| Formula | Space group | Functional | Remark | Result | measured |
|---|---|---|---|---|---|
| orthorhombic Ta2WTiC4 (tantalum tungsten titanium carbide) | Cmmm | PBEsol | - | bulk elastic modulus 336 GPa | - |
| monoclinic BaLaI5 (barium lanthanum iodide) | C2/c | r²SCAN | - | average bond length from Ba to its 10 closest atoms 3.789 Å | - |
| hexagonal YAu5 intermetallic | P-62m | PBEsol | - | bulk elastic modulus 137 GPa | - |
| tetragonal PtCdAg2 intermetallic | P4mm | PBEsol | - | bulk elastic modulus 135 GPa | - |
| BeHg4Te5 | I-4 | PBEsol | - | V/N 31.4 Å^3/atom | - |
| monoclinic Mg4TaVAs6 (magnesium tantalum vanadium arsenide) | Cm | PET-OMAD-S (machine-learned potential) | - | V/N 25.5 Å^3/atom | - |
| orthorhombic Pb4ZnS4Te | Imm2 | PBEsol | without LO-TO splitting | highest optical phonon frequency at Γ 248 cm-1 | - |
| hexagonal TaPt6Si4 (tantalum platinum silicide) | P-6m2 | PET-OMat-S (machine-learned potential) | - | V/N 15.4 Å^3/atom | - |
| hexagonal CdLaSn intermetallic | P63/mmc | OFR2 | - | E_f -0.64 eV/atom | - |
| monoclinic Mo2SSe2Te | Pm | HSE06+D3 | - | V/N 20.7 Å^3/atom | - |
| monoclinic YNaO2 (yttrium sodium oxide) | C2/m | PBEsol | doubtful: it relaxed to a cell whose proportions differ from the given one's by over 8% | V/N 13.7 Å^3/atom | YNaO2 (C2/c): volume 13.62 Å³/atom (diffraction) |
| monoclinic HgSn2ZnTe4 (mercury tin zinc telluride) | C2/m | r²SCAN | - | mean Hg-site bond distance (CN = 6) 3.100 Å | - |